r²SCAN run on CsAlTiO4 in No. 216 finished: bulk modulus = 97 GPa
r²SCAN+rVV10 run on 2H-AgGaO2 finished: bulk modulus = 166 GPa [experimental value: AgGaO2 (3-layer polytype, R-3m): bulk modulus = 169 GPa (powder, synchrotron XRD to 9.7 GPa)]